DFT results

Boltzmann equation in the hybrid HSE06 run on ZnBeTe2 in I-42d, temperature: 300 finished: mean lattice thermal conductivity in HSE06 at 300 K = 16.1 W/(m K), lattice thermal conductivity in its worst direction at 300 K by the Boltzmann equation in HSE06 = 15.42 W/(m K), ratio of the best direction's lattice thermal conductivity to the worst's at 300 K by the Boltzmann equation in HSE06 = 1.07, mean width of the phonons, as a share of their frequency, at 300 K by the Boltzmann equation in HSE06 = 0.49 %, share of the lattice thermal conductivity that is tunnelling between modes at 300 K by the Boltzmann equation in HSE06 = 0.85 %
Boltzmann equation in the hybrid HSE06 run on zinc-blende ZnS in F-43m, temperature: 300 finished: mean lattice thermal conductivity in HSE06 at 300 K = 35.4 W/(m K), lattice thermal conductivity in its worst direction at 300 K by the Boltzmann equation in HSE06 = 35.37 W/(m K), ratio of the best direction's lattice thermal conductivity to the worst's at 300 K by the Boltzmann equation in HSE06 = 1.00, mean width of the phonons, as a share of their frequency, at 300 K by the Boltzmann equation in HSE06 = 1.93 %, share of the lattice thermal conductivity that is tunnelling between modes at 300 K by the Boltzmann equation in HSE06 = 1.00 % [expt.: thermal conductivity = 26.4 W/(m K) (zincblende, 273 K, natural mineral)]
Boltzmann equation in the hybrid HSE06 run on CaCo2GeO6 in C2/m, temperature: 300 finished: mean lattice thermal conductivity in HSE06 at 300 K = 21.7 W/(m K), lattice thermal conductivity in its worst direction at 300 K by the Boltzmann equation in HSE06 = 7.02 W/(m K), ratio of the best direction's lattice thermal conductivity to the worst's at 300 K by the Boltzmann equation in HSE06 = 4.20, mean width of the phonons, as a share of their frequency, at 300 K by the Boltzmann equation in HSE06 = 0.70 %, share of the lattice thermal conductivity that is tunnelling between modes at 300 K by the Boltzmann equation in HSE06 = 1.00 %
Boltzmann equation in the hybrid HSE06 run on MgGa2GeN4 in I-42m, temperature: 300 finished: mean lattice thermal conductivity in HSE06 at 300 K = 91.2 W/(m K), lattice thermal conductivity in its worst direction at 300 K by the Boltzmann equation in HSE06 = 90.84 W/(m K), ratio of the best direction's lattice thermal conductivity to the worst's at 300 K by the Boltzmann equation in HSE06 = 1.01, mean width of the phonons, as a share of their frequency, at 300 K by the Boltzmann equation in HSE06 = 0.41 %, share of the lattice thermal conductivity that is tunnelling between modes at 300 K by the Boltzmann equation in HSE06 = 0.15 %
Boltzmann equation in the hybrid HSE06 run on LaOS in Cmce, temperature: 300 finished: mean lattice thermal conductivity in HSE06 at 300 K = 5.8 W/(m K), lattice thermal conductivity in its worst direction at 300 K by the Boltzmann equation in HSE06 = 3.73 W/(m K), ratio of the best direction's lattice thermal conductivity to the worst's at 300 K by the Boltzmann equation in HSE06 = 1.84, mean width of the phonons, as a share of their frequency, at 300 K by the Boltzmann equation in HSE06 = 2.06 %, share of the lattice thermal conductivity that is tunnelling between modes at 300 K by the Boltzmann equation in HSE06 = 4.64 %
Boltzmann equation in the hybrid HSE06 run on CSe2 in I-42d, temperature: 300 finished: mean lattice thermal conductivity in HSE06 at 300 K = 11.4 W/(m K), lattice thermal conductivity in its worst direction at 300 K by the Boltzmann equation in HSE06 = 10.74 W/(m K), ratio of the best direction's lattice thermal conductivity to the worst's at 300 K by the Boltzmann equation in HSE06 = 1.18, mean width of the phonons, as a share of their frequency, at 300 K by the Boltzmann equation in HSE06 = 0.69 %, share of the lattice thermal conductivity that is tunnelling between modes at 300 K by the Boltzmann equation in HSE06 = 0.77 %
Boltzmann equation in the hybrid HSE06 run on Ca2SnO4 in Pbca, temperature: 300 finished: mean lattice thermal conductivity in HSE06 at 300 K = 6.18 W/(m K), lattice thermal conductivity in its worst direction at 300 K by the Boltzmann equation in HSE06 = 5.91 W/(m K), ratio of the best direction's lattice thermal conductivity to the worst's at 300 K by the Boltzmann equation in HSE06 = 1.09, mean width of the phonons, as a share of their frequency, in HSE06 at 300 K = 1.9 %, share of the lattice thermal conductivity that is tunnelling between modes at 300 K by the Boltzmann equation in HSE06 = 9.42 %
Boltzmann equation in the hybrid HSE06 run on Fr2Si4O9 in P-1, temperature: 300 finished: mean lattice thermal conductivity in HSE06 at 300 K = 1.29 W/(m K), lattice thermal conductivity in its worst direction at 300 K by the Boltzmann equation in HSE06 = 0.49 W/(m K), ratio of the best direction's lattice thermal conductivity to the worst's at 300 K by the Boltzmann equation in HSE06 = 4.30, mean width of the phonons, as a share of their frequency, at 300 K by the Boltzmann equation in HSE06 = 6.74 %, share of the lattice thermal conductivity that is tunnelling between modes at 300 K by the Boltzmann equation in HSE06 = 33.76 %
Boltzmann equation in the hybrid HSE06 run on BeGa4S7 in C2, temperature: 300 finished: mean lattice thermal conductivity in HSE06 at 300 K = 11.8 W/(m K), lattice thermal conductivity in its worst direction at 300 K by the Boltzmann equation in HSE06 = 10.54 W/(m K), ratio of the best direction's lattice thermal conductivity to the worst's at 300 K by the Boltzmann equation in HSE06 = 1.22, mean width of the phonons, as a share of their frequency, at 300 K by the Boltzmann equation in HSE06 = 0.82 %, share of the lattice thermal conductivity that is tunnelling between modes at 300 K by the Boltzmann equation in HSE06 = 0.79 %
Boltzmann equation in the hybrid HSE06 run on delafossite CuGaO2 in R-3m, temperature: 300 finished: mean lattice thermal conductivity in HSE06 at 300 K = 31.1 W/(m K), lattice thermal conductivity in its worst direction at 300 K by the Boltzmann equation in HSE06 = 24.32 W/(m K), ratio of the best direction's lattice thermal conductivity to the worst's at 300 K by the Boltzmann equation in HSE06 = 1.84, mean width of the phonons, as a share of their frequency, at 300 K by the Boltzmann equation in HSE06 = 1.52 %, share of the lattice thermal conductivity that is tunnelling between modes at 300 K by the Boltzmann equation in HSE06 = 0.52 %
Boltzmann equation in the hybrid HSE06 run on AlSbO4 in I4_1md, temperature: 300 finished: mean lattice thermal conductivity in HSE06 at 300 K = 28.2 W/(m K), lattice thermal conductivity in its worst direction at 300 K by the Boltzmann equation in HSE06 = 26.86 W/(m K), ratio of the best direction's lattice thermal conductivity to the worst's at 300 K by the Boltzmann equation in HSE06 = 1.15, mean width of the phonons, as a share of their frequency, at 300 K by the Boltzmann equation in HSE06 = 0.77 %, share of the lattice thermal conductivity that is tunnelling between modes at 300 K by the Boltzmann equation in HSE06 = 1.86 %
Boltzmann equation in the hybrid HSE06 run on La4LuBiV6O24 in C2, temperature: 300 finished: mean lattice thermal conductivity in HSE06 at 300 K = 1.49 W/(m K), lattice thermal conductivity in its worst direction at 300 K by the Boltzmann equation in HSE06 = 1.29 W/(m K), ratio of the best direction's lattice thermal conductivity to the worst's at 300 K by the Boltzmann equation in HSE06 = 1.39, mean width of the phonons, as a share of their frequency, in HSE06 at 300 K = 3.3 %
Boltzmann equation in the hybrid HSE06 run on InGa3N4 in I-42m, temperature: 300 finished: mean lattice thermal conductivity in HSE06 at 300 K = 87.0 W/(m K), lattice thermal conductivity in its worst direction at 300 K by the Boltzmann equation in HSE06 = 85.67 W/(m K), ratio of the best direction's lattice thermal conductivity to the worst's at 300 K by the Boltzmann equation in HSE06 = 1.03, mean width of the phonons, as a share of their frequency, at 300 K by the Boltzmann equation in HSE06 = 0.20 %, share of the lattice thermal conductivity that is tunnelling between modes at 300 K by the Boltzmann equation in HSE06 = 0.00 % [expt.: In0.25Ga0.75N (alloy, P63mc): thermal conductivity = 2.8 W/(m K) (film, 608 nm, 295 K, time-domain thermoreflectance)]
Boltzmann equation in the hybrid HSE06 run on Cd2SeS in R3m, temperature: 300 finished: mean lattice thermal conductivity in HSE06 at 300 K = 10.5 W/(m K), lattice thermal conductivity in its worst direction at 300 K by the Boltzmann equation in HSE06 = 10.51 W/(m K), ratio of the best direction's lattice thermal conductivity to the worst's at 300 K by the Boltzmann equation in HSE06 = 1.01, mean width of the phonons, as a share of their frequency, at 300 K by the Boltzmann equation in HSE06 = 2.05 %, share of the lattice thermal conductivity that is tunnelling between modes at 300 K by the Boltzmann equation in HSE06 = 0.71 %
Boltzmann equation in the hybrid HSE06 run on YbS2 in Pa-3, temperature: 300 finished: mean lattice thermal conductivity in HSE06 at 300 K = 2.4 W/(m K), lattice thermal conductivity in its worst direction at 300 K by the Boltzmann equation in HSE06 = 2.35 W/(m K), ratio of the best direction's lattice thermal conductivity to the worst's at 300 K by the Boltzmann equation in HSE06 = 1.00, mean width of the phonons, as a share of their frequency, at 300 K by the Boltzmann equation in HSE06 = 1.90 %, share of the lattice thermal conductivity that is tunnelling between modes at 300 K by the Boltzmann equation in HSE06 = 4.30 %
Boltzmann equation in the hybrid HSE06 run on CaGa2O4 in Pnma, temperature: 300 finished: mean lattice thermal conductivity in HSE06 at 300 K = 6.48 W/(m K), lattice thermal conductivity in its worst direction at 300 K by the Boltzmann equation in HSE06 = 5.00 W/(m K), ratio of the best direction's lattice thermal conductivity to the worst's at 300 K by the Boltzmann equation in HSE06 = 1.64, mean width of the phonons, as a share of their frequency, in HSE06 at 300 K = 2.3 %, share of the lattice thermal conductivity that is tunnelling between modes at 300 K by the Boltzmann equation in HSE06 = 7.00 %